DFT results

According to DFT (PBEsol), Cs2SnI6 (space group Fm-3m) has a cell volume per atom of 42.9 Å3/atom. As measured, Cs2SnI6 (Fm-3m) has a volume of 43.67 Å³/atom (293 K, diffraction).
At the optB88-vdW level, LaScTa2O8 (space group Cm) shows a cell volume per atom of 13.4 Å3/atom.
According to DFT (PBEsol), SnGe2Si9 (space group Cm) has a cell volume per atom of 21.5 Å3/atom.
According to RPBE, MgCdO2 (space group P-4m2) has a cell volume per atom of 15.0 Å3/atom.
At the MACE-MPA-0 (machine-learned potential) level, WGeSi (space group Cmmm) shows a cell volume per atom of 14.4 Å3/atom.
According to PET-OMAD-S (machine-learned potential), GaAl2P3 (space group Imm2) has a cell volume per atom of 20.4 Å3/atom.
According to GFN1-xTB (tight binding), Al3GaP4 (space group P-43m) has a cell volume per atom of 21.6 Å3/atom.
According to PET-OMat-S (machine-learned potential), HfZr2CN2 (space group P-3m1) has a cell volume per atom of 12.3 Å3/atom.
According to CHGNet 0.3.0 (machine-learned potential), SrCaScVO6 (space group I-4) has a cell volume per atom of 12.2 Å3/atom.
At the DFT-LDA level, ordered ZnS0.5Se0.5 (space group R3m) shows a cell volume per atom of 20.2 Å3/atom.
According to PBEsol+D3(BJ), B6P (space group R-3m) has a cell volume per atom of 8.5 Å3/atom.
At the DFT (PBE) level, Ti2IrNiSi2 (space group P21/m) shows a cell volume per atom of 14.0 Å3/atom.
According to DFT-LDA, TaSbO5 (space group Pm) has a cell volume per atom of 13.5 Å3/atom.
According to PBE+D3(BJ), HfNBr (space group Pmmn) has a cell volume per atom of 21.0 Å3/atom. Experimentally, HfNBr (Pmmn) has a volume of 21.12 Å³/atom (diffraction).
At the MACE-MPA-0 (machine-learned potential) level, Sr3Zr2RuO9 (space group P-3m1) shows a cell volume per atom of 14.0 Å3/atom.
At the DFT (PBEsol) level, ScAlTaNbO8 (space group Cm) shows a cell volume per atom of 12.7 Å3/atom.
At the DFT (PBEsol) level, ordered HgSe0.8Te0.2 (space group I-4m2) shows a cell volume per atom of 30.1 Å3/atom.
According to PET-OMat-S (machine-learned potential), CdZnSeTe (space group P3m1) has a cell volume per atom of 29.7 Å3/atom.
At the WC level, SnSi2O6 (space group C2) shows a cell volume per atom of 13.3 Å3/atom.
At the r2SCAN meta-GGA level, PdSe2 (space group Pa-3) shows a cell volume per atom of 20.2 Å3/atom. Experiment gives PdSe2 (Pbca) a volume of 21.20 Å³/atom (diffraction).
According to r2SCAN+rVV10, half-Heusler YNiSb has a cell volume per atom of 20.9 Å3/atom. Measurements on it find a volume of 20.96 Å³/atom (diffraction).
According to PET-OMat-S (machine-learned potential), RuIrSi4 (space group R-3m) (remark: doubtful: it relaxed to a cell whose proportions differ from the given one's by over 8%) has a cell volume per atom of 15.5 Å3/atom.
At the DFT (PBEsol) level, MgCdZn2S4 (space group P3m1) shows a cell volume per atom of 21.3 Å3/atom.
At the DFT (PBE) level, beta-ZrSi shows a cell volume per atom of 17.7 Å3/atom. Experimentally, ZrSi (Cmcm) has a volume of 17.49 Å³/atom (diffraction).
At the rev-vdW-DF2 level, InS (space group P63/mmc) shows a cell volume per atom of 26.8 Å3/atom. Experimentally, InS (Pnnm) has a volume of 23.29 Å³/atom (diffraction).
At the SevenNet-0 (machine-learned potential) level, HfSnSi2O8 (space group I-4m2) shows a cell volume per atom of 11.1 Å3/atom.
According to DFT (PBE), Sc3In2N5 (space group Immm) has a cell volume per atom of 12.1 Å3/atom.
At the PET-OMat-S (machine-learned potential) level, RbNiCl3 (space group P63/mmc) shows a cell volume per atom of 25.7 Å3/atom. In the lab, RbNiCl3 (P63/mmc) shows a volume of 24.74 Å³/atom (diffraction).
According to PBE+D3(BJ), SnPtS2SeTe (space group Pm) has a cell volume per atom of 22.4 Å3/atom.
According to MACE-MPA-0 (machine-learned potential), Mg2SiGeO6 (space group R3) has a cell volume per atom of 9.5 Å3/atom.
According to PET-MAD-S 1.6 (machine-learned potential), TaNbAsP (space group Imm2) has a cell volume per atom of 16.7 Å3/atom.
At the DFT (PBE) level, K4Na4Si3GeAs8 (space group C2) shows a cell volume per atom of 28.2 Å3/atom.